Calculated properties

compound; space group; case; lab value; theory; remark; result
beta-FeSO4; -; -; FeSO4 (CrVO4 type, Cmcm): ordered moment = 4.1 μB (for Fe); r2SCANh; -; spin moment at the Fe site 3.43 Bohr magnetons
RbScSe2O6; P63mc; at the r²SCAN equilibrium geometry; optical gap = 4.9 eV (298 K, UV-vis diffuse reflectance); HLE17; -; calculated bandgap energy 4.55 eV
chalcopyrite GaAgSe2; I-42d; at the r²SCAN equilibrium geometry; band gap = 1.83 eV (chalcopyrite, 300 K); B3LYP; -; calculated E_g^dir 1.60 eV
layered perovskite Ti2La2O7; P21; -; -; DFT-LDA; -; formation energy -3.70 eV/atom
perovskite NiKF3; -; -; ordered moment = 1.9 μB (perovskite, for Ni, neutron diffraction); RPBE; -; spin moment at the Ni site 1.60 Bohr magnetons
rutile ZnF2; P42/mnm; -; volume = 11.56 Å³/atom (293 K, diffraction); MACE-MPA-0 (a learned potential that was trained on PBE), at its own relaxed structure and not DFT's; -; volume 12.3 Å3/atom
bixbyite In2O3; Ia-3; -; volume = 12.94 Å³/atom (diffraction); PET-OMat (a learned potential that was trained on PBE), at its own relaxed structure and not DFT's; -; volume 13.7 Å3/atom
CaNb2O6; Pbcn; -; static permittivity = 22.8 (298 K, component 11, at 5-500 kHz); r2SCANh; -; static dielectric constant ε_0 18.4
FeOCl; Pmmn; -; -; revPBE; it relaxed far from the starting structure; spin moment at the Fe site 3.50 Bohr magnetons
B2 ScAg; Pm-3m; -; formation enthalpy = -0.272 eV/atom; B3LYP; -; formation energy -0.30 eV/atom
half-Heusler BiPtLu; -; -; -; vdW-DF-cx; -; volume 23.9 Å3/atom
BiCsGeS4; P21/c; -; volume = 28.72 Å³/atom (153 K, diffraction); r2SCAN0; -; volume 29.9 Å3/atom
ZnCs2Ge3Te8; P212121; -; volume = 35.86 Å³/atom (293 K, diffraction); rev-vdW-DF2; -; volume 36.0 Å3/atom
Ag3Ba4Ge20; Pm-3n; -; -; DFT (r2SCAN); -; formation energy -0.30 eV/atom
cubic VO; -; -; -; PBE0; -; spin moment at the V site 2.16 Bohr magnetons
rocksalt LiI; -; -; refractive index = 1.955 (at 589.3 nm); DFT-LDA; of the electrons alone, at long wavelengths; "index of refraction 2.12; n_max − n_min 0.000"